DFT results

r2SCAN run on Co7Ta6 μ phase (10-11), 4.1 Å thin film finished: E_surf = 3.18 J m-2
N12 run on Ir2VSe6 (No. 12) (remark: doubtful: it includes the strain energy of another functional's geometry) finished: E_form = -0.34 eV per atom
PBEsol run on Y5Si3 (I4/mcm), neutral Y vacancy (8-fold site), 32-atom cell (remark: doubtful: it relaxed to a cell whose proportions differ from the given one's by over 8%) finished: DOS near EF (about ±0.4 eV) = 0.949 states/eV per atom
EAM (force field) run on AlAgCu4Co2 (No. 25) finished: Hill shear modulus = 27.18 GPa, modulus of elasticity (Hill average) = 75.16 GPa, max. Γ phonon freq. (computed cell) = 289.5 cm⁻¹, νH = 0.383, longitudinal sound velocity vl (polycrystalline) = 4.221 km/s, transverse elastic wave velocity in the polycrystal = 1.840 km/s
PBEsol run on AlGa2InAs4 (No. 12), neutral Al-on-Ga antisite defect (AlGa), calculated in a cell of 32 atoms finished: DOS near EF (about ±0.4 eV) = 0.379 states/eV per atom
AM05 run on CrSi2 (Fddd) (remark: doubtful: it includes the strain energy of another functional's geometry) finished: E_form = -0.49 eV per atom [observed: CrSi2 (P6222): formation enthalpy -23.1 kcal/mol (298 K)]
HSE06 run on H2FePO5 (No. 15), N incorporated on the O sublattice (NO) (next to 2 H), 10% N doping (remark: not the ground state) finished: calculated largest spacing between adjacent energy levels near the Fermi level = 1.342 eV, calculated gap between the highest occupied and lowest unoccupied levels = 1.342 eV, net spin magnetisation per cell = 9 Bohr magnetons, largest on-site spin moment = 4.058 Bohr magnetons
HSE12 run on La4N2Se3 (No. 15), Sb incorporated on the Se sublattice (SbSe) (14-fold site), site fraction 1/12 finished: calculated gap between the highest occupied and lowest unoccupied levels = 0.978 eV, net spin magnetisation per cell = 1 Bohr magnetons, largest on-site spin moment = 0.483 Bohr magnetons
r2SCAN run on In2Sc2La2O (No. 139) (remark: doubtful: the average over energy may be far from the value at the Fermi level itself, and can even change the other way) finished: DOS near EF (about ±0.4 eV) = 0.560 states/eV per atom
PBEsol run on PdRa2O3 (001) (No. 71), 13.5 Å thin film finished: DOS near EF (about ±0.2 eV) = 0.168 states/eV per atom
r2SCAN run on Pt2CuS4 (P2/m), Cd substituting for Cu, 1 in 4 finished: unit-cell edge length a = 6.284 Å, unit cell dimension b = 6.987 Å, c lattice constant = 6.586 Å, mean dopant-site bond length (CN = 4) = 2.523 Å, volume change per atom = 3.195 %
optB88-vdW run on Rh3La2MgGe4 (No. 115) finished: DOS near EF (about ±0.4 eV) = 0.611 states/eV per atom
rVV10 run on 1T-VSe2 (P-3m1), Pb substituting for V, 25% Pb finished: DOS near EF (about ±0.4 eV) = 0.663 states/eV per atom, electron spin polarization in an energy window around EF = 36.48 %, net spin magnetisation per cell = 3.39 Bohr magnetons, largest on-site spin moment = 1.245 Bohr magnetons
PBEsol+DMFT run on NiGeO3 (No. 148) finished: highest long-lived on-site d-electron moment in the paramagnetic (PM) phase = 1.886 Bohr magnetons, instantaneous d-shell moment (maximum over sites) = 1.917 Bohr magnetons
B1WC run on Rb2AsSnH (No. 11) finished: calculated band gap = 1.12 eV
r²SCAN+SOC run on Y6AuAg5 (P2/m), Ca substituting for Y (14-fold site), 1 in 12 finished: DOS near EF (about ±0.4 eV) = 0.644 states/eV per atom
HSE06 run on NbCs2SeCl5 (100) (No. 107), 7.3 Å thin film finished: E_surf = 0.07 J m-2
PBEsol run on Zr3CuN (Cmcm) finished: calculated band gap = 0.00 eV
PBEsol run on Cr3Hf (No. 12), Sc incorporated on the Hf sublattice (ScHf) (16-fold site), site fraction 1/9 finished: substitution energy E_sub = 0.69 eV
PBEsol run on c-trihafnium tetranitride, Mg incorporated on the Hf sublattice (MgHf), site fraction 1/24 finished: calculated largest spacing between adjacent energy levels near the Fermi level = 1.117 eV, calculated gap between the highest occupied and lowest unoccupied levels = 0.000 eV [observed: undoped Hf3N4 (I-43d): band gap 1.8 eV (at an unstated temperature, by x-ray absorption and emission)]
r²SCAN+D3(BJ) run on VNi2Te3 (P21/m), sheet, 1 layer finished: DOS near EF (about ±0.2 eV) = 0.546 states/eV per atom
PBEsol run on InZn3Co8Mn4 (No. 221) finished: net magnetization = 0.89 μ_B/atom
HSE06 run on Mo4Hf2CN5 (No. 5), neutral N vacancy (VN) (site 2 of 3), calculated in a cell of 36 atoms finished: DOS near EF (about ±0.4 eV) = 0.289 states/eV per atom
r2SCAN run on Y4SiSeS2 (No. 10), neutral Se vacancy (VSe), calculated in a cell of 32 atoms finished: avg. 1NN radial relaxation around the defect (+ outward, − inward) = -0.028 Å, maximum host-atom displacement = 0.046 Å
r2SCAN run on W3NbSe6Te2 (No. 6) finished: DOS near EF (about ±0.4 eV) = 0.272 states/eV per atom
OFR2 run on magnesium zirconium trioxide (MgZrO3) (No. 148), (11-20)-oriented surface, 10.7 Å thin film finished: calculated band gap = 3.61 eV
PBEsol run on BaCuSn (C2/m), (110) surface, 16.6 Å film finished: E_surf = 0.82 J m-2
HSE06 run on Tl5LaS4 (100) (No. 12), 16.6 Å thin film finished: EA = 3.36 eV
PBEsol run on Al4Au3MgSr2 (No. 115), neutral Mg-on-Au antisite defect (MgAu) (4-fold site), 30-atom host supercell, chemical potentials taken from the elemental phases finished: defect formation enthalpy ΔHf = 1.18 eV
r²SCAN+D3(BJ) run on Sn4Ir4In2Ba (No. 121) finished: E_form = -0.47 eV per atom
r2SCAN run on Sn5In2Ir5 (No. 107) finished: unit-cell edge length a = 8.594 Å, c lattice constant = 6.470 Å
PBEsol run on BeMgSi2As2P2 (No. 5) finished: B0 = 78 GPa